First-principles data

We ran PBE on the (11$\bar{2}$0) face of YBe$_{2}$N$_{2}$Br in P$\bar{6}$m2, no. 187 (4.7 Å thick) (remark: doubtful: the cells may differ in a second way, such as a distortion that only some of them made, so their differences needn't come from the stated change) and found that its theoretical direct band gap is 1.201 eV.

We ran r²SCAN on GeAs in I4mm and found that its electronic density of states near the Fermi level (within about 0.2 eV) is 0.238 states/eV per atom and its ⟨v$_{F}$⟩ is 14.17 10⁵ m/s.

We ran PBEsol on the (11$\bar{2}$0) face of Co-Fe compound CoFe in P$\bar{6}$m2, no. 187 (8.6 Å thick) (remark: doubtful: it includes the strain energy of another functional's geometry) and found that its specific surface energy is 3.82 J/m².

When the barium calcium titanium oxide BaCaTi$_{2}$O$_{6}$ in Amm2, no. 38 is calculated with r²SCAN, the lattice parameter a is 7.818 Å, the unit-cell edge length b is 5.579 Å and the c is 5.618 Å.

When the (0001) face of scandium indium oxide ScInO$_{3}$ in R$\bar{3}$, no. 148 (19.1 Å thick) is calculated with PBEsol, the electron affinity is 3.33 eV.

We ran PBE on a Nb atom occupying a Zr lattice site (NbZr) in tetragonal zirconia (1 out of 8) and found that its lattice parameter a is 3.619 Å, its c is 5.252 Å, its average nearest-neighbor distance at the 4-coordinate dopant site is 2.008 Å and its change in cell volume per atom is -0.767 %.

We ran r2SCAN+rVV10 on zinc-blende aluminum phosphide and found that its formation energy is -0.73 eV atom⁻¹. In the lab, it shows a formation enthalpy of -164.4 kJ/mol (cubic, 298 K).

We ran PBEsol on a sheet of Mo4SeS5Te2 (remark: doubtful) and found that its electron affinity is 3.95 eV.

When a sheet of 1T-PtSe2 in P-3m1 (3 layers) is calculated with optB88-vdW, the cleaving energy is 0.45 J/m².

We ran PBEsol on the (11$\bar{2}$0) face of magnesium cadmium zinc sulfide MgCdZn$_{2}$S$_{4}$ in R3m, no. 160 (5.9 Å thick) and found that its specific surface energy is 0.49 J/m².

When InGa4Al3Sb4As4 in Pm is calculated with r2SCAN+D3(BJ) (remark: doubtful: it includes the strain energy of another functional's geometry), the InGa$_{4}$Al$_{3}$As$_{8}$–InGa$_{4}$Al$_{3}$Sb$_{8}$ mixing energy (Pm endmembers as reference) is 34.01 meV/atom.

We ran PBEsol on the cadmium titanium tin oxide Cd$_{2}$TiSnO$_{6}$ in R3, no. 146 and found that its CBM effective mass is 0.32 m_0.

We ran HSE06 on P substituting for Se (site 2 of 3) in SnSSe in P3m1 (1 in 12) and found that its theoretical widest gap in the density of states around E$_{F}$ is 0.616 eV, its net spin magnetic moment per cell is 1 μ_B and its highest spin magnetic moment among all atomic sites is 0.210 μ_B. In the lab, SnSSe (alloy, P-3m1) shows a band gap of 1.59 eV (nanostructure, diffuse reflectance).

When a neutral O vacancy (VO) (site 3 of 3) in alumina in R3m, no. 160 (cell size N$_{atoms}$ = 35) is calculated with mBJ, the theoretical widest gap in the density of states around E$_{F}$ is 5.014 eV and the theoretical HOMO-LUMO gap is 5.014 eV. In the lab, undoped Al2O3 (hR10, R-3c) shows a band gap of 8.7 eV (ceramic, >99% purity).

We ran PBE on a N atom occupying an O lattice site (NO) in silver(II) oxide in P4$_{2}$/mmc, no. 131 (1 out of 16) and found that its lattice parameter a is 3.286 Å, its c is 5.549 Å, its average nearest-neighbor distance at the 4-coordinate dopant site is 2.101 Å and its change in cell volume per atom is -0.634 %.

When TiGeSb in P4/nmm, no. 129 is calculated with SevenNet-0 (machine-learned potential), the formation energy is -0.50 eV atom⁻¹.